{"compound": "tetragonal lead(II) oxide", "space_group": "P4/nmm", "method": "r2SCAN+rVV10, corrected for spin-orbit coupling", "calculated direct band gap [eV]": 2.55, "experimental value": "smallest direct gap = 2.84 eV (300 K, optical absorption)"}